trigonal InGa5S6 in P3m1, In-site Al (Al_{In}), 1/4 substitution | DFT (LDA) (remark: doubtful: it includes the strain energy of another functional's geometry) | energy of substitution: -1.14 eV
rhombohedral Ca2LaZn2Ga2 in R-3m, neutral Ga antisite on the Zn site (Ga_{Zn}), supercell of 28 atoms | DFT-PBEsol | DOS near E_F (about ±0.4 eV): 0.551 states/eV per atom
Zr2Mo2C3 in R3m | DFT-HSE06 | DOS near E_F (about ±0.2 eV): 0.510 states/eV per atom
monoclinic Ag2Au2Sn in Cm | DFT-r2SCAN | DOS near E_F (about ±0.4 eV): 0.273 states/eV per atom | Voigt–Reuss–Hill shear modulus: 10.99 GPa | E_VRH: 31.71 GPa | mixing enthalpy with respect to I4/m Ag4Sn and I4/m Au4Sn: -47.20 meV per atom | Poisson's ratio ν_H in the Hill approximation: 0.443 | aggregate compressional wave velocity V_P: 2.872 km s⁻¹
monoclinic Fe2Zr3Si4 in C2/m, (010) surface, 3.9 Å thick layer | SevenNet-0 (machine-learned potential) | surface energy: 2.13 J m-2
TiNbCN in I41md, (110) surface, 6.1 Å film | r2SCAN+SOC | workfunction: 3.63 eV
monoclinic CsRbK2Pt2Te4 in C2 | rev-vdW-DF2 | calculated band gap: 0.82 eV
tetragonal CuIn2AsSe2 in I-4m2, (100) surface, 6.3 Å thick layer | GAM | workfunction: 4.44 eV
tetragonal Sr2MnFeO6 in P4/mmm, neutral Sr vacancy (V_{Sr}), supercell of 40 atoms | PBEsol+DMFT | max. long-lived d moment (PM state): 3.312 Bohr magnetons | largest instantaneous d-electron local moment: 3.527 Bohr magnetons
tetragonal Ta4Nb5Rh in P4/mmm, (110) surface, 9.2 Å thick layer | r2SCAN+rVV10 | workfunction: 4.68 eV
cubic CdO in Pm-3n, neutral Cd vacancy (V_{Cd}), supercell of 24 atoms | PBEsol0 | calculated max. energy gap near E_F: 1.135 eV | calculated E_gap (HOMO-LUMO): 0.000 eV | net μ_spin per cell: 2 Bohr magnetons | maximum local spin moment: 0.354 Bohr magnetons [experimental value: CdO (Fm-3m): optical gap 2.29 eV (polycrystal, direct, Burstein-shifted, electron concentration 0.9 to 1.6e20 cm-3, photocurrent quantum yield spectra)]
hexagonal MoNiAs in P-62m, As-site P (P_{As}) (3-fold site), 1/9 substitution | DFT-PBEsol | DOS near E_F (about ±0.4 eV): 0.705 states/eV per atom
monoclinic Li2GeZrSe4 in P2/m | r2SCAN+rVV10 | enthalpy of formation: -1.18 eV/atom
hexagonal Co4Cu in P-6m2, Cu-site Au (Au_{Cu}), 25% Au-doped | DFT-r2SCAN | DOS near E_F (about ±0.4 eV): 0.794 states/eV per atom | spin polarization near E_F: -66.24 % | net μ_spin per cell: 28.13 Bohr magnetons | maximum local spin moment: 1.903 Bohr magnetons
tetragonal LaPd4P2 in P42/mnm, P-site As (As_{P}), 1/8 substitution | DFT-r2SCAN | DOS near E_F (about ±0.4 eV): 0.601 states/eV per atom
Cr3Si-type Mo3Pt, Pt-site Sn (Sn_{Pt}), 1/8 substitution | DFT-r2SCAN | cell parameter a: 5.004 Å | average of the 12 shortest interatomic distances from the doping site: 2.830 Å | relative change in mean atomic volume: 0.825 %
hexagonal Ta2MoN3 in P-62m, neutral Mo vacancy (V_{Mo}), 36-atom supercell, referenced to the pure elements | SCAN+rVV10 (remark: doubtful: it includes the strain energy of another functional's geometry) | E_f: 0.33 eV
tetragonal AuCu3Al2 in I41/amd, (001) surface, 11.5 Å thick layer | BLYP | calculated band gap: 0.00 eV
monoclinic SnGe2STe2 in Pm, neutral Sn antisite on the S site (Sn_{S}) (next to 4 Ge and 2 Sn), supercell of 24 atoms | DFT-r2SCAN | average outward relaxation of the first-neighbor shell around the defect: -0.005 Å | maximum atomic displacement in the host lattice: 0.286 Å
orthorhombic LaZn4 in Cmcm | DFT-r2SCAN | volume per atom: 19.3 A^3/atom [experimental value: volume 20.01 Å³/atom (296 K, diffraction)]
monoclinic Mn3Fe3Sn2 in Pm | DFT-PBEsol | DOS near E_F (about ±0.4 eV): 0.882 states/eV per atom | spin polarization near E_F: 15.68 % | maximum local spin moment: 2.015 Bohr magnetons | mixing enthalpy with respect to P63/mmc Mn3Sn and P63/mmc Fe3Sn: -7.726 meV per atom
tetragonal FrK2CrO4 in I-42m, (100) surface, 9.6 Å thick layer | DFT-HSE06 | EA: 2.40 eV
NiTi in P21/m | DFT-r2SCAN | volume per atom: 13.5 A^3/atom [experimental value: volume 13.70 Å³/atom (diffraction)]
cubic Fr2TlRhF6 in Fm-3m, Tl-site Pb (Pb_{Tl}), 1/4 substitution | DFT-r2SCAN | net μ_spin per cell: 1 Bohr magnetons | maximum local spin moment: 0.252 Bohr magnetons
monoclinic Sc2In3Ga3N8 in Cm, neutral N vacancy (V_{N}) (site 8 of 8), supercell of 32 atoms | r2SCAN+rVV10 | calculated max. energy gap near E_F: 1.319 eV | calculated E_gap (HOMO-LUMO): 0.000 eV
orthorhombic V3SiC in Cmcm | DFT-PBEsol | DOS near E_F (about ±0.2 eV): 0.614 states/eV per atom | Voigt–Reuss–Hill shear modulus: 124.2 GPa | E_VRH: 315.8 GPa | Poisson's ratio ν_H in the Hill approximation: 0.272 | aggregate compressional wave velocity V_P: 8.355 km s⁻¹ | speed of sound (shear waves, polycrystal): 4.677 km s⁻¹
Au3In5Sb in Imm2, (010) surface, 13.9 Å film | DFT-HSE06 (remark: doubtful: it includes the strain energy of another functional's geometry) | surface energy: 0.60 J m-2
monoclinic Sr2Au3Ag in Cm, neutral Ag vacancy (V_{Ag}), supercell of 24 atoms | r2SCAN+SOC | DOS near E_F (about ±0.4 eV): 0.321 states/eV per atom
Ca2LaCu in P4mm | DFT-HSE06 | DOS near E_F (about ±0.4 eV): 0.886 states/eV per atom
monoclinic Ga3PAsSb in Cm | DFT-HSE06 | calculated max. energy gap near E_F: 0.435 eV | calculated E_gap (HOMO-LUMO): 0.435 eV
orthorhombic AgAu5Cu in Imm2 | DFT-HSE06 | volume per atom: 16.9 A^3/atom
orthorhombic Cu2GeSeTe2 in Imm2, (010) surface, 12.3 Å thick layer | SCAN+rVV10 (remark: doubtful: it includes the strain energy of another functional's geometry) | surface energy: 0.43 J m-2